DFT results

formula & space group & case & method & result & expt. \\
\hline
K$_2$Mg$_2$SbBi & Pmma & - & HSE06 & density 3.852 g cm⁻³; mean NN distance 3.173 Å & - \\
ZrTaCSn & P63mc & - & r2SCAN & density 10.02 g cm⁻³; mean NN distance 2.422 Å & - \\
NbScO$_4$ & P-4m2 & - & r2SCAN & density 5.274 g cm⁻³; mean NN distance 2.010 Å; cell parameter a 3.495 Å; c-axis lattice parameter 5.201 Å; ⟨d⟩ from the Sc site to its 4 NNs 2.050 Å & - \\
Au$_6$TiZr$_2$Hf$_3$ & Cmm2 & - & r2SCAN & density 14.10 g cm⁻³; mean NN distance 2.819 Å; cell parameter a 4.927 Å; length of lattice vector b 14.80 Å; c-axis lattice parameter 6.291 Å; ⟨d⟩ from the Au site to its 14 NNs 3.100 Å & - \\
MgNa2SnS4 & I-4 & - & PBEsol & density 2.621 g cm⁻³; mean NN distance 2.504 Å; cell parameter a 6.537 Å; c-axis lattice parameter 9.405 Å; ⟨d⟩ from the S site to its 4 NNs 2.605 Å & - \\
Ga$_2$Au$_2$Pt$_3$ & R-3m & - & PBEsol & density 16.39 g cm⁻³; mean NN distance 2.616 Å; cell parameter a 4.307 Å; c-axis lattice parameter 21.17 Å; average Pt-site bond length (first coordination sphere) 2.773 Å & - \\
SrAg2S2 & C2/c & - & HSE06 & density 5.186 g cm⁻³; mean NN distance 2.616 Å; cell parameter a 4.770 Å; length of lattice vector b 15.72 Å; c-axis lattice parameter 6.284 Å; conventional-cell β 92.57 deg & - \\
Li2ZnGeSe4 & Pmn21 & - & HSE06 & density 4.154 g cm⁻³; mean NN distance 2.404 Å; cell parameter a 7.868 Å; length of lattice vector b 7.195 Å; c-axis lattice parameter 6.607 Å; ⟨d⟩ from the Li site to its 4 NNs 2.534 Å & Li2ZnGeSe4 (monoclinic, Pc): density 4.193 g/cm³ (calculated from X-ray cell) \\
Mo$_3$Ta & Fm-3m & - & r2SCAN & density 12.03 g cm⁻³; mean NN distance 2.759 Å; cell parameter a 6.372 Å; ⟨d⟩ from the Ta site to its 8 NNs 2.759 Å & - \\
LuB12 & Fm-3m & - & r2SCAN & density 4.909 g cm⁻³; mean NN distance 1.784 Å; cell parameter a 7.442 Å; ⟨d⟩ from the Lu site to its 24 NNs 2.766 Å & density 4.868 g/cm³ (UB12 type), a = 7.464 Å (UB12 type) \\
Cr$_2$V$_5$Ti & I4/mmm & - & r2SCAN & density 6.449 g cm⁻³; mean NN distance 2.571 Å; cell parameter a 5.934 Å; c-axis lattice parameter 5.945 Å; ⟨d⟩ from the Cr site to its 8 NNs 2.571 Å & - \\
LuCo & Pm-3m & - & r2SCAN & density 11.10 g cm⁻³; mean NN distance 2.833 Å; cell parameter a 3.271 Å; minimum Co–neighbor distance d$_{min}$ 2.833 Å & - \\
InAg$_2$SbSe$_4$ & Ama2 & - & HSE06 & density 5.436 g cm⁻³; mean NN distance 2.601 Å; cell parameter a 8.348 Å; length of lattice vector b 8.514 Å; c-axis lattice parameter 13.21 Å & - \\
Fe8GaN4 & I4/m & - & r2SCAN & density 7.462 g cm⁻³; mean NN distance 1.947 Å; cell parameter a 9.472 Å; c-axis lattice parameter 2.840 Å; ⟨d⟩ from the Fe site to its 3 NNs 1.939 Å & - \\
paraelectric NbLiO$_3$ & - & - & PBEsol & density 4.641 g cm⁻³; mean NN distance 1.970 Å; cell parameter a 5.182 Å; c-axis lattice parameter 13.65 Å; ⟨d⟩ from the Nb site to its 6 NNs 1.980 Å & a = 5.138, c = 13.499 Å (diffraction); NbLiO3 (trigonal, R3c): density 4.64 g/cm³ (X-ray density) \\
Cu$_4$RhTi & F-43m & - & r2SCAN & density 8.942 g cm⁻³; mean NN distance 2.503 Å; cell parameter a 6.700 Å; ⟨d⟩ from the Ti site to its 16 NNs 2.809 Å & - \\
Y3Ni4Pb4 & Immm & - & r2SCAN & density 9.714 g cm⁻³; mean NN distance 2.761 Å; cell parameter a 4.417 Å; length of lattice vector b 7.138 Å; c-axis lattice parameter 14.43 Å; average Pb-site bond length (first coordination sphere) 2.899 Å & - \\
NaGaSb & C2/m & - & PBEsol & density 4.280 g cm⁻³; mean NN distance 2.762 Å; cell parameter a 10.14 Å; length of lattice vector b 4.325 Å; c-axis lattice parameter 7.676 Å; conventional-cell β 98.46 deg & - \\
ordered Cd$_{0.75}$Hg$_{0.25}$Te & R3m & - & HSE06 & density 6.148 g cm⁻³; mean NN distance 2.842 Å; cell parameter a 4.644 Å; c-axis lattice parameter 45.47 Å; ⟨d⟩ from the Hg site to its 4 NNs 2.843 Å & - \\
C$_6$H$_{10}$N$_{22}$O$_4$ & P-1 & P = 1.5 GPa & r2SCAN+D3(BJ) & density 2.004 g cm⁻³; mean NN distance 1.194 Å; minimum distance from C to its nearest neighbors 1.301 Å; maximum first-shell bond length around carbon 1.429 Å; volumetric change -9.412 % & - \\
InPd$_2$Ta & P4/mmm & - & r2SCAN & density 12.20 g cm⁻³; mean NN distance 2.782 Å; cell parameter a 3.314 Å; c-axis lattice parameter 6.304 Å; ⟨d⟩ from the Ta site to its 14 NNs 2.961 Å & - \\
AuAgCe$_2$Si$_2$ & P3m1 & - & PBEsol & density 8.397 g cm⁻³; mean NN distance 2.719 Å; cell parameter a 4.323 Å; c-axis lattice parameter 7.836 Å; ⟨d⟩ from the Si site to its 3 NNs 2.496 Å & - \\
CuSc$_6$TeSe & P-62c & - & r2SCAN & density 4.760 g cm⁻³; mean NN distance 2.828 Å; cell parameter a 7.639 Å; c-axis lattice parameter 7.453 Å & - \\
AlMn & Pm-3m & - & r2SCAN & density 4.912 g cm⁻³; mean NN distance 2.620 Å; cell parameter a 3.026 Å; ⟨d⟩ from the Al site to its 8 NNs 2.620 Å & a = 2.98 Å (CsCl type); AlMn (τ (L1_0), P4/mmm): density 5.2 g/cm³ \\
Pb$_2$SO & Pmma & - & r2SCAN & density 8.830 g cm⁻³; mean NN distance 2.691 Å; cell parameter a 6.823 Å; length of lattice vector b 3.867 Å; c-axis lattice parameter 6.593 Å; ⟨d⟩ from the Pb site to its 6 NNs 2.802 Å & - \\
MoMgO$_4$ & P4/nbm & - & r2SCAN & density 4.785 g cm⁻³; mean NN distance 1.873 Å; cell parameter a 5.172 Å; c-axis lattice parameter 4.781 Å; ⟨d⟩ from the Mg site to its 8 NNs 2.246 Å & - \\
Al$_2$In$_2$B$_3$N$_7$ & Imm2 & - & r2SCAN & density 5.173 g cm⁻³; mean NN distance 1.783 Å; cell parameter a 2.913 Å; length of lattice vector b 2.922 Å; c-axis lattice parameter 31.23 Å; ⟨d⟩ from the In site to its 4 NNs 2.107 Å & - \\
HfRb$_4$Te$_4$ & I-42m & - & HSE06 & density 3.136 g cm⁻³; mean NN distance 3.101 Å; cell parameter a 8.598 Å; average Te-site bond length (first coordination sphere) 2.738 Å & - \\
OsMn$_5$ & Amm2 & - & r2SCAN & density 11.58 g cm⁻³; mean NN distance 2.439 Å; cell parameter a 4.029 Å; length of lattice vector b 2.553 Å; c-axis lattice parameter 12.97 Å; ⟨d⟩ from the Os site to its 12 NNs 2.539 Å & - \\
YCrNi4 & F-43m & - & r2SCAN & density 7.586 g cm⁻³; mean NN distance 2.567 Å; cell parameter a 6.903 Å; ⟨d⟩ from the Cr site to its 16 NNs 2.892 Å & - \\
B2 LuZn & Pm-3m & -2.4% biaxial strain in the (001) plane & r2SCAN & density 9.829 g cm⁻³; mean NN distance 2.978 Å; minimum distance from Zn to its nearest neighbors 2.978 Å; maximum first-shell bond length around zinc 2.978 Å & - \\
ZnNi$_6$Sc & P-6m2 & - & PBEsol & density 8.276 g cm⁻³; mean NN distance 2.477 Å; cell parameter a 5.116 Å; c-axis lattice parameter 4.095 Å; ⟨d⟩ from the Sc site to its 12 NNs 2.566 Å & - \\